First-principles data

DD-r2SCANH predicts that SrO (P6_3/mmc) (-1% (11-20) biaxial strain) has a theoretical minimum direct band gap of 5.642 eV and a median optical transition energy E_med of 11.39 eV. When unstrained SrO (NaCl structure, Fm-3m) is measured, the smallest direct gap is 5.79 eV (2 K, at X).

r²SCAN predicts that Hg2SiTe4 (I-42m) has a theoretical minimum direct band gap of 1.094 eV.

CAM-B3LYP predicts that CuBSi4N4 (P-43m) has a theoretical minimum direct band gap of 3.791 eV.

HSE predicts that PbS (Cmcm) has a theoretical minimum direct band gap of 1.685 eV and a harmonic mean of the directional hole effective masses of 0.215 m₀. Experiment gives PbS (halite, Fm-3m) a hole mass of 0.1 m_e (density-of-states). Experiment gives PbS (rocksalt, Fm-3m) a smallest direct gap of 0.41 eV (300 K).

mBEEF predicts that SrAg2GeS2Se2 (P1) (-3% (010) biaxial strain) has a theoretical minimum direct band gap of 0.769 eV.

rVV10 predicts that C8H8OSe2 (P-1) has a theoretical minimum direct band gap of 1.804 eV.

HSE predicts that In4SSe5 (C2/m) (remark: doubtful) has a theoretical minimum direct band gap of 0.554 eV.

GAM gives Ba2OTe (P4/nmm) a theoretical minimum direct band gap of 1.923 eV. In the lab, it shows an optical gap of 2.93 eV (for light polarised perpendicular to c, at an unstated temperature, by optical absorption, on a thin flake of a single crystal).

GGA-PBEsol gives Al7P4Sb3 (R3m) (remark: doubtful: the gap is so narrow that the bands may be crossed or inverted) a theoretical minimum direct band gap of 0.361 eV.

HSE06@PBE gives Ge2SeTe (P2_1/m) (+1.12% [100]/[010] shear strain) (remark: doubtful: the k-points may have missed a band edge, or a crossing of bands) a theoretical minimum direct band gap of 0.489 eV.

HSE gives Pb6SSe4Te (P3m1) a theoretical minimum direct band gap of 0.853 eV.

GGA-PBEsol predicts that Na2SO3 (P2_1/c) has a theoretical minimum direct band gap of 4.948 eV.

B3PW91 gives C14H10N2 (P2_1/c) (under 2 GPa pressure) a theoretical minimum direct band gap of 3.717 eV.

HSE06@PBE predicts that Hf3ZrO8 (P-4m2) (-3% (001) biaxial strain, out-of-plane dimension fixed) has a theoretical minimum direct band gap of 6.495 eV.

GW (G0W0 from PBE) predicts that CSe2 (Pa-3) (under 0.5 GPa pressure) has a theoretical minimum direct band gap of 4.135 eV.

B3LYP gives ScBi3Se4Te2 (Cm) a theoretical minimum direct band gap of 1.439 eV.

HSE gives Ga4NP2As (Pmm2) a theoretical minimum direct band gap of 0.952 eV.

HSE gives NaLi2AcP2 (P-3m1) (uniaxially strained by +1.6% along [0001]) a theoretical minimum direct band gap of 1.830 eV, a median optical transition energy E_med of 4.825 eV, an E_strain of 1.337 meV atom⁻¹ and an applied uniaxial stress (σ > 0 for tension) of 1.383 GPa.

LDA predicts that Rb2Li2ZrTe4 (C222) has a theoretical minimum direct band gap of 1.442 eV.

HSE predicts that Be3N2 (P63/mmc) (-1.5% biaxial strain in the (0001) plane) has a theoretical minimum direct band gap of 6.220 eV, a harmonic mean of the directional hole effective masses of 0.751 m₀, an E_strain of 6.188 meV atom⁻¹ and a mean in-plane stress σ∥ (positive = tensile) of -9.901 GPa. When Be3N2 (Ia-3) is measured, the band gap is 3.8 eV (film, ellipsometry).

vdW-DF3-opt1 gives SrPtF6 (Fm-3m) (+1.5% biaxial strain in the (001) plane) a theoretical minimum direct band gap of 2.547 eV.

GW (G0W0 from PBE) predicts that CdZnS2 (P-4m2) (+1.6% biaxial strain in the (110) plane) has a theoretical minimum direct band gap of 2.251 eV.

r2SCAN+D3(BJ) predicts that AsSe2 (C2/m) (under 4 GPa pressure) has a theoretical minimum direct band gap of 0.691 eV.

LDA gives ZrTiO4 (P-421m) (+1% uniaxial strain along [001]) a theoretical minimum direct band gap of 2.304 eV. Experimentally, unstrained ZrTiO4 (alloy, Pbcn) has a band gap of 3.65 eV (diffuse reflectance at room temperature).